DFT results

formula	symmetry	case	theory	remark	result	experiment
Sn2InNi3	P6/mmm	-1.5% (0001) biaxial strain	r2SCAN	-	lattice strain perpendicular to the (0001) planes 0.843 %	-
Al4Hg3InZn4	I4mm	-	r2SCAN	-	ΔEf 0.09 eV/atom	-
ZrHf2Se2Te4	P3m1	uniaxial strain ε = +1.6% along [11-20]	HSE06+D3(BJ)	-	DOS within ~0.2 eV of EF 0.126 states/eV per atom; elastic strain energy 1.903 meV per atom; uniaxial stress (tension positive) 1.471 GPa	-
ScSbNi2O6	R3	-	SCAN+rVV10	not the ground state	maximum local spin moment 1.678 μ_B	ordered moment 1.72 μB (for Ni, 4 K, neutron powder diffraction)
Zn3Pd	Cmcm	-	PBEsol	-	V/N 13.8 Å3/atom	-
Rb3SbSe4	I-43m	-	PBEsol	-	ΔEf -0.82 eV/atom	-
Ga2SrGe2	P-3m1	-	HSE06	without LO-TO splitting	highest-frequency Γ mode without LO–TO splitting 228 cm-1	-
GaAl2N3	I4/mmm	+1.6% biaxial strain in the (001) plane, other dimensions held	PBEsol	-	theoretical smallest valence-to-conduction band gap at the same k-point 3.125 eV	GaAl2N3 (alloy, P63mc): band gap 4.87 eV (film, optical transmittance and reflectance)
Mo7Ge	Pm-3	-	rVV10	-	ΔEf 0.06 eV/atom	-
Al2GaAg2	P2/m	-	PET-OMat-S (machine-learned potential)	-	ΔEf 0.06 eV/atom	-
HgMgO2	R-3m	at a pressure of 4 GPa	HSEsol	-	theoretical band gap 2.95 eV	-
NbVF6	I4/mmm	+1% uniaxial strain along [110]	r2SCAN	-	theoretical band gap 0.57 eV	-